Calculated properties

Crystal & Space group & Case & measured & Functional & Remark & Result \\
\hline
RuFeNiAl & F$\bar{4}$3m, #216 & ε_[111] = -1.6%, uniaxial & - & GGA-PBE & - & magnetic moment per atom 1.02 μ_B/atom \\
corderoite (Hg3S2Cl2) & I213 & - & - & GGA-PBE & without LO-TO splitting & top zone-centre optical mode 299 cm-1 \\
Ba$_{2}$ZrSnO$_{6}$ & Fm$\bar{3}$m, #225 & - & - & GGA-PBE & - & electron band mass 0.46 mₑ \\
AuCu3-type YIn$_{3}$ & Pm$\bar{3}$m, #221 & - & - & GGA-PBE & doubtful & average electron speed at the Fermi level 6.632 10⁵ m/s \\
HfIrSi2 & Pmma & - & - & GGA-PBE & - & formation enthalpy -0.52 eV per atom \\
ordered W$_{0.5}$Mo$_{0.5}$Te$_{2}$ & - & two-dimensional (2D) nanosheet, isotropic in-plane strain of +1.2% & - & GGA-PBEsol & - & electron affinity χ 3.82 eV \\
antifluorite Mg$_{2}$Pb & - & (001) plane strained biaxially by +1.5% & - & r²SCAN & - & lowest zone-center optical phonon frequency (negative if imaginary) 169.1 cm-1 \\
MnHfSi & P6$_{3}$/mmc, #194 & - & - & GGA-PBE & doubtful & electronic density of states near the Fermi level (within about 0.2 eV) 1.011 states/eV per atom \\
ordered HgS$_{0.5}$Se$_{0.5}$ & P3m1, #156 & - & - & Stillinger-Weber (force field) & - & arithmetic mean of the Voigt and Reuss shear moduli 21.29 GPa; Hill Young's modulus E$_{H}$ 57.06 GPa; C$_{11}$ 89.74 GPa; C$_{12}$ 46.85 GPa; C$_{13}$ 42.12 GPa; C$_{33}$ 93.52 GPa \\
ZrMo3N4 & P2/m & - & - & r²SCAN & - & electronic density of states near the Fermi level (within about 0.2 eV) 0.441 states/eV per atom \\
MnCoPtNi$_{5}$ & Pmmm, #47 & (001) plane strained biaxially by -1.5% & - & optB88-vdW & - & electronic density of states near the Fermi level (within about 0.2 eV) 1.326 states/eV per atom; spin polarization P close to the Fermi level -35.58 %; highest spin magnetic moment among all atomic sites 3.181 μ_B \\
In3Al3P4As2 & Cm & +1.6% biaxial strain in the (010) plane, other dimensions held & - & GGA-PBEsol & - & calculated electronic band gap 1.08 eV \\
Na$_{2}$Se & P6$_{3}$/mmc, #194 & fixed Na$_{2}$S cell & - & GGA-PBE & - & C$_{33}$ 41.61 GPa; C$_{44}$ 19.34 GPa \\
Bi$_{2}$S$_{3}$ & - & two-dimensional (2D) nanosheet & - & r2SCAN+rVV10 & - & valence band maximum below the vacuum level 6.71 eV \\
Ta$_{6}$NbC$_{7}$ & R$\bar{3}$m, #166 & pressure: 6 GPa & - & r²SCAN & - & volume 11.0 Å3/atom \\
Sc$_{2}$TlPAs$_{2}$ & P$\bar{6}$m2, #187 & - & - & r²SCAN & doubtful: it includes the strain energy of another functional's geometry & formation enthalpy -0.58 eV per atom \\
CrBiMoSb3 & Pm & +2.4% uniaxial strain along [100] & - & GGA-PBE & - & electronic density of states near the Fermi level (within about 0.2 eV) 0.784 states/eV per atom; spin polarization P close to the Fermi level -17.13 %; highest spin magnetic moment among all atomic sites 2.957 μ_B \\
ordered ZrS$_{1.5}$Te$_{0.5}$ & P3m1, #156 & - & - & r2SCAN+rVV10 & - & electronic density of states near the Fermi level (within about 0.2 eV) 0.438 states/eV per atom \\
GeZrBi$_{2}$Br$_{2}$ & - & two-dimensional (2D) nanosheet, fixed HfZrBi$_{2}$Br$_{2}$ cell & - & vdW-DF-cx & - & work function φ 4.28 eV \\
CdSnP$_{2}$ & P3m1, #156 & pressure: 3 GPa & CdSnP2 (chalcopyrite, I-42d) at ambient pressure: density 4.853 g/cm³ (X-ray) & GGA-PBE & - & unit-cell edge length a 4.145 Å; unit cell dimension c 6.790 Å; density ρ 4.816 g/cm3; avg. NN distance r$_{NN}$ 2.499 Å; average P-site bond length (4 nearest neighbors) 2.546 Å \\
Ag2InScF6 & Fm-3m & - & - & GGA-PBEsol & doubtful: the gap is so narrow that the bands may be inverted & electron band mass 0.19 mₑ \\
PX-phase PbTiO$_{3}$ & - & - & volume 14.65 Å³/atom (293 K, diffraction) & PET-OMAD-S (machine-learned potential) & - & volume 14.6 Å3/atom \\
GaAlNP & P3m1, #156 & - & - & r2SCAN+rVV10 & - & volume 15.4 Å3/atom \\
delta-MoN & P6$_{3}$mc, #186 & - & - & LDA & - & electronic density of states near the Fermi level (within about 0.4 eV) 0.401 states/eV per atom \\